DFT results

- tetragonal Ba5 Bi3 O1 [I4/mcm, No. 140]: r2SCAN+rVV10 formation energy from the elements -1.6 eV atom⁻¹
- wolframite-type ScTaO4 [P2/c]: DFT-r2SCAN formation energy from the elements -3.5 eV atom⁻¹
- triclinic BaSiO3 (barium metasilicate) [P-1, No. 2]: DFT-r2SCAN formation energy from the elements -3.2 eV atom⁻¹; vs experiment: BaSiO3 (amorphous): formation enthalpy = -376 kcal/mol (298 K, glassy)
- monoclinic Fe(C4H8O2)Cl2·2H2O [P2_1/c, No. 14]: r2SCAN+rVV10 formation energy from the elements -0.6 eV atom⁻¹
- orthorhombic Ge2 Ni1 Rh1 [Pmc2_1, No. 26]: DFT-r2SCAN formation energy from the elements -0.4 eV atom⁻¹
- orthorhombic Ir1 O5 Ra2 [Pnma, No. 62]: r2SCAN+rVV10 formation energy from the elements -2.0 eV atom⁻¹
- monoclinic Li1 Mo1 O7 P2 [P2_1, No. 4]: r2SCAN+U formation energy from the elements -2.5 eV atom⁻¹
- MgGa2GeN4 [I-42m]: DFT-r2SCAN formation energy from the elements -0.7 eV atom⁻¹
- cubic Cu5 Pd3 [Im-3m, No. 229]: DFT-r2SCAN formation energy from the elements -0.1 eV atom⁻¹
- L21 Ni2TaGa: DFT-r2SCAN formation energy from the elements -0.4 eV atom⁻¹
- ilmenite-type zinc metatitanate: r2SCAN+U+rVV10 formation energy from the elements -2.7 eV atom⁻¹; vs experiment: formation enthalpy = -309.1 kcal/mol (298 K)
- low carnegieite (NaAlSiO4): r2SCAN+rVV10 formation energy from the elements -3.0 eV atom⁻¹; vs experiment: NaAlSiO4 (carnegieite): formation enthalpy = -2104.3 kJ/mol (298 K)
- Ti2CrPd [Fm-3m]: DFT-r2SCAN formation energy from the elements -0.2 eV atom⁻¹
- tetragonal Hg1 Li1 P1 S4 [I-4, No. 82]: DFT-r2SCAN formation energy from the elements -0.6 eV atom⁻¹
- Cs2LiVO4 [Cmc21]: DFT-r2SCAN formation energy from the elements -2.5 eV atom⁻¹
- LiLa2OsO6 [P21/c]: DFT-r2SCAN formation energy from the elements -2.7 eV atom⁻¹
- tetragonal Ni9 Sb2 Si1 [P4/mmm, No. 123]: DFT-r2SCAN formation energy from the elements -0.2 eV atom⁻¹
- Co2MnSn [Fm-3m]: DFT-r2SCAN formation energy from the elements -0.1 eV atom⁻¹; vs experiment: formation enthalpy = -62.5 kJ/mol (give or take 0.029, at 298 K, by direct synthesis calorimetry)
- PtAgBi2 [P-3m1]: r2SCAN+rVV10 formation energy from the elements -0.1 eV atom⁻¹
- tetragonal Ge3 Pd1 Sr1 [I4mm, No. 107]: r2SCAN+rVV10 formation energy from the elements -0.6 eV atom⁻¹
- Mg4TiN4 [P-1]: DFT-r2SCAN formation energy from the elements -1.2 eV atom⁻¹
- monoclinic Ag3 F7 Zr1 [Cm, No. 8]: DFT-r2SCAN formation energy from the elements -2.5 eV atom⁻¹
- orthorhombic Cu2 S2 Se1 Sn1 [Cmc2_1, No. 36]: DFT-r2SCAN formation energy from the elements -0.4 eV atom⁻¹
- LiBaSb [P63/mmc]: DFT-r2SCAN formation energy from the elements -1.2 eV atom⁻¹
- Zn3Cr3O8 [R-3m]: DFT-HSE06 formation energy from the elements -1.9 eV atom⁻¹
- trigonal Cu1 S1 Sc1 Se1 [P3m1, No. 156]: DFT-r2SCAN formation energy from the elements -1.4 eV atom⁻¹
- tetragonal In1 S6 Sc3 [I4_1/amd, No. 141]: r2SCAN+rVV10 formation energy from the elements -1.8 eV atom⁻¹
- Li3AgSe2 [Ibam]: DFT-r2SCAN formation energy from the elements -1.1 eV atom⁻¹
- K2Ni3F8 [C2/m]: DFT-r2SCAN formation energy from the elements -2.5 eV atom⁻¹
- Ba3SrTi4O12 [I4mm]: DFT-r2SCAN formation energy from the elements -3.4 eV atom⁻¹
- orthorhombic Ga5 Hf2 Ni3 [Cmc2_1, No. 36]: DFT-r2SCAN formation energy from the elements -0.5 eV atom⁻¹
- orthorhombic B2 Ca1 Li4 O6 [Pnnm, No. 58]: DFT-r2SCAN formation energy from the elements -2.6 eV atom⁻¹